Computed values

ordered CaSn0.5Ge0.5 (Amm2, No. 38) was studied in r²SCAN, where its V/N equals 27.6 Å^3/atom. NiPtSi (P3m1, No. 156) was studied in PBE, where its V/N equals 13.8 Å^3/atom. Within PBEsol, TaW (Cmmm) is found to have a V/N of 16.5 Å^3/atom. Within MACE-MPA-0 (machine-learned potential), Ta2O5 (C2/m) is found to have a V/N of 13.8 Å^3/atom. Experimentally, Ta2O5 (Pmmm) has a volume of 12.73 Å³/atom (diffraction). Within MACE-MPA-0 (machine-learned potential), PtPdGeSi (Pmn21, No. 31) is found to have a V/N of 15.8 Å^3/atom. Y6Cd2AlGaS14 (P3) was studied in PBEsol, where its V/N equals 20.4 Å^3/atom. Within PBEsol, Al2NP (P3m1, No. 156) is found to have a V/N of 14.9 Å^3/atom. TiZrPb2O6 (Fm-3m, No. 225) was studied in PBE, where its V/N equals 13.6 Å^3/atom. Within PBEsol, ZrTa2C3 (P-3m1) is found to have a V/N of 11.5 Å^3/atom. Within PBE, InAlSc2Y4N8 (Pm, No. 6) is found to have a V/N of 12.9 Å^3/atom. CdZnTe2 (P3m1) was studied in PET-OMat-S+D3(BJ) (machine-learned potential), where its V/N equals 31.4 Å^3/atom. Within LDA, LiMg2Ga (Fm-3m) is found to have a V/N of 17.4 Å^3/atom. As measured, it has a volume of 17.72 Å³/atom (diffraction). Within PBE, V3Hf (Cmmm, No. 65) is found to have a V/N of 15.7 Å^3/atom. Within PBEsol, ordered Al0.5Ga0.5N (Pmc21, No. 26) is found to have a V/N of 10.9 Å^3/atom. Pd4TeSeS6 (P1) was studied in rev-vdW-DF2 (remark: doubtful: it relaxed to a cell whose proportions differ from the given one's by over 8%), where its V/N equals 19.7 Å^3/atom. Within Stillinger-Weber (force field), ordered Hg0.8Zn0.2Te (Imm2, No. 44) is found to have a V/N of 32.6 Å^3/atom. ordered Sr0.5Ca0.5Si2 (P2/c, No. 13) was studied in PET-OMAD-S (machine-learned potential), where its V/N equals 21.0 Å^3/atom. Ta2HfSi6 (C222, No. 21) was studied in r²SCAN, where its V/N equals 14.9 Å^3/atom. Within MACE-MPA-0 (machine-learned potential), Nb2MoCN2 (P-6m2) is found to have a V/N of 10.9 Å^3/atom. Within MACE-MPA-0 (machine-learned potential), Co2Rh (Immm, No. 71) is found to have a V/N of 12.3 Å^3/atom. Within MACE-MPA-0+D3(BJ) (machine-learned potential), LiInSe2 (R3m) is found to have a V/N of 25.6 Å^3/atom. ZrTe2 (C2/m, No. 12) was studied in MACE-MPA-0 (machine-learned potential), where its V/N equals 32.9 Å^3/atom. eta-AuSn4 (Ccce) was studied in PET-OMAD-S (machine-learned potential), where its V/N equals 24.8 Å^3/atom. In the lab, AuSn4 (Aea2) shows a volume of 24.84 Å³/atom (diffraction). Within r²SCAN, Ga2Al2P3As (Amm2, No. 38) is found to have a V/N of 21.1 Å^3/atom. Within PBEsol, W2Ag (Fmmm) is found to have a V/N of 16.0 Å^3/atom. Within PBE, SrSnSe2 (R-3m) is found to have a V/N of 30.0 Å^3/atom. Within PBEsol, Al2GaInO6 (Cm, No. 8) is found to have a V/N of 10.8 Å^3/atom. Within PBE, Ca2SrF6 (Immm, No. 71) is found to have a V/N of 14.9 Å^3/atom. Within PET-OMat-S (machine-learned potential), SnGe3Se2Te2 (Cm, No. 8) is found to have a V/N of 27.4 Å^3/atom. ZrHf3O4S2Te2 (P1, No. 1) was studied in LDA, where its V/N equals 16.1 Å^3/atom. Within SevenNet-0 (machine-learned potential), zinc-blende HgSe is found to have a V/N of 30.9 Å^3/atom. Experiment gives it a volume of 28.15 Å³/atom (diffraction). Within PET-OMat-S+D3(BJ) (machine-learned potential), As4Sb4Se5STe6 (P-1, No. 2) is found to have a V/N of 26.7 Å^3/atom.